| crystal | symmetry | functional | max. atomic spin moment m<sub>s</sub> [μB] | measured |
|---|---|---|---|---|
| ReCrO<sub>4</sub> | P-43m | MS2 | 3.746 | ReCrO4 (C2/m): ordered moment = 1.91 μB (for Cr, 2 K, neutron powder diffraction) |